{"formula": "cubic NaSbF6 (sodium hexafluoroantimonate)", "sg": "#225", "xc": "PBE", "volume per atom [Å3/atom]": 19.2, "experimental value": "volume 17.13 Å³/atom (diffraction)"}
{"formula": "orthorhombic SiSe2", "sg": "Ibam", "case": "+3% biaxial strain in the (100) plane, other dimensions held", "xc": "PBEsol+D3(BJ)", "hole effective mass (harmonic mean over directions) [m₀]": 1.359}
{"formula": "rhombohedral B2GaN3", "sg": "#155", "xc": "r2SCAN+D3(BJ)", "density ρ [g/cm³]": 3.428, "average nearest-neighbour interatomic distance [Å]": 1.532, "unit-cell parameter a [Å]": 4.710, "c-axis lattice parameter [Å]": 20.17, "⟨d_NN⟩ (Ga site, 3-fold coordination) [Å]": 1.737}
{"formula": "TaNbW2Mo2", "sg": "Amm2", "case": "+2% uniaxial strain along [010], other dimensions held", "xc": "PBEsol", "density of states N(E) averaged over approximately E_F ± 0.2 eV [states/eV per atom]": 0.498, "ΔE vs. the undeformed cell [meV per atom]": 7.580, "uniaxial stress (tension positive) [GPa]": 7.445}
{"formula": "PtTe2 (platinum ditelluride)", "case": "2D form", "xc": "HSE06", "ionisation energy [eV]": 5.09}
{"formula": "Nb2Mo2GeSi7", "sg": "P4mm", "xc": "r2SCAN", "density ρ [g/cm³]": 6.314, "average nearest-neighbour interatomic distance [Å]": 2.628, "unit-cell parameter a [Å]": 3.246, "c-axis lattice parameter [Å]": 16.14, "⟨d_NN⟩ (Nb site, 10-fold coordination) [Å]": 2.695}
{"formula": "MgCdGe2P4", "sg": "I-4", "case": "-2.4% biaxial strain in the (001) plane", "xc": "PBEsol", "unit-cell parameter a [Å]": 5.596, "c-axis lattice parameter [Å]": 11.03, "density ρ [g/cm³]": 3.903, "average nearest-neighbour interatomic distance [Å]": 2.368, "smallest first-neighbour distance of magnesium [Å]": 2.493, "distance from Mg to its farthest first-shell neighbor [Å]": 2.493}
{"formula": "tetragonal InLu2N4Sc", "sg": "#119", "xc": "PET-MAD-S 1.6+D3(BJ) (machine-learned potential)", "bulk modulus K [GPa]": 182}
{"formula": "trigonal As2B3GaN2", "sg": "#156", "xc": "rev-vdW-DF2", "volume per atom [Å3/atom]": 13.3}
{"formula": "L21 AuCuZn2", "xc": "PBE+D3", "theoretical electronic band gap [eV]": 0.00}
{"formula": "orthorhombic SnO (tin monoxide)", "sg": "#31", "case": "+1% [001] uniaxial strain", "xc": "PBE+D3(BJ)", "unit-cell parameter a [Å]": 3.346, "density ρ [g/cm³]": 5.999, "average nearest-neighbour interatomic distance [Å]": 2.152, "smallest first-neighbour distance of oxygen [Å]": 2.152, "distance from O to its farthest first-shell neighbor [Å]": 2.166, "average transverse strain [%]": -0.210, "experimental value": "unstrained SnO (cubic or tetragonal): density 6.446 g/cm³"}
{"formula": "trigonal S (sulfur)", "sg": "#152", "case": "(11-20) in-plane biaxial strain of +2.4%", "xc": "LDA", "theoretical electronic band gap [eV]": 1.45, "experimental value": "unstrained S (Fddd): band gap 2.65 eV (direct)"}